| compound | symmetry | system | expt. | method | remark | result |
|---|---|---|---|---|---|---|
| Ca4As2S | I4/mmm | - | - | HSE06 | - | computed least direct gap 1.33 eV; computed band gap with spin-orbit coupling 1.29 eV; density 2.86 g/cm³; energy above competing phases 227 meV/atom |
| ZnGaAsS | R3m | - | - | HSE06 | - | computed least direct gap 1.98 eV; computed band gap with spin-orbit coupling 1.87 eV |
| CuCd2GaS4 | I-4 | - | - | r²SCAN | - | computed least direct gap 0.97 eV |
| LiMgPO4 | Pnma | - | - | HSE06 | - | computed least direct gap 7.64 eV |
| ScInSe3 | Cmc21 | - | - | HSE06 | - | computed least direct gap 1.96 eV; computed band gap with spin-orbit coupling 1.41 eV |
| MgZn3Te4 | Pmn21 | - | MgZn3Te4 (alloy, F-43m): band gap 2.4 eV (UV-vis-NIR transmittance) | HSE06 | - | computed least direct gap 2.50 eV; computed band gap with spin-orbit coupling 2.19 eV |
| Ag3Sn2Si3P6 | I-43m | - | - | HSE06 | - | computed least direct gap 0.55 eV; computed band gap with spin-orbit coupling 0.50 eV |
| NaV3O7 | Pnma | - | - | r2SCANh | - | computed least direct gap 1.74 eV; density 3.48 g/cm³; energy above competing phases 24 meV/atom |
| Na3GeTaSi3O12 | Cc | - | - | HSE06 | - | computed least direct gap 5.72 eV; density 4.08 g/cm³; energy above competing phases 44 meV/atom |
| BaOTe | P4/nmm | no spin | - | r²SCAN | - | computed least direct gap 0.34 eV |
| Ba3SrTa2O9 | P-3m1 | - | - | HSE06 | - | computed least direct gap 5.06 eV |
| BaW2O6(TeO3) | Pnma | - | - | HSE06 | - | computed least direct gap 4.29 eV; computed band gap with spin-orbit coupling 4.15 eV |
| monoclinic perovskite BiScO3 | - | - | - | HSE06 | - | computed least direct gap 3.99 eV |
| AgIn3P2Te2 | P-4m2 | - | - | HSE06 | - | computed least direct gap 0.73 eV; computed band gap with spin-orbit coupling 0.57 eV |
| LaSeF | P63/mmc | - | band gap 2.81 eV (powder, diffuse reflectance) | HSE06 | - | computed least direct gap 2.62 eV |
| Al2WO6 | P-31m | - | - | HSE06 | - | computed least direct gap 4.36 eV; computed band gap with spin-orbit coupling 3.81 eV; density 6.67 g/cm³; energy above competing phases 71 meV/atom |
| Sn2GeO6 | P42/mnm | - | - | HSE06 | - | computed least direct gap 2.94 eV; computed band gap with spin-orbit coupling 2.94 eV |
| KNaO | P4/nmm | - | - | HSE06 | - | computed least direct gap 3.94 eV |
| Nd2TeS2 | Pnma | - | - | HSE06 | 4f levels left out | computed least direct gap 0.71 eV; computed band gap with spin-orbit coupling 0.66 eV |
| La5W2O12 | C2/m | - | - | r²SCAN | - | computed least direct gap 0.52 eV; computed band gap with spin-orbit coupling 0.44 eV |
| pseudobrookite Fe2TiO5 | - | - | Fe2TiO5 (alloy, Cmcm): smallest direct gap 2.16 eV (diffuse reflectance) | r²SCAN | - | computed least direct gap 1.69 eV |
| CdGa4Sb4Te | R3m | - | CdGa4Sb4Te (alloy, F-43m): band gap 0.8 eV (300 K, handbook value) | HSE06 | - | computed least direct gap 0.64 eV; computed band gap with spin-orbit coupling 0.40 eV |
| AgZnInSe3 | Cm | - | - | HSE06 | - | computed least direct gap 0.95 eV |
| ordered AuAlTe0.5Se1.5 | C2 | - | - | HSE06 | - | computed least direct gap 1.92 eV; computed band gap with spin-orbit coupling 1.84 eV |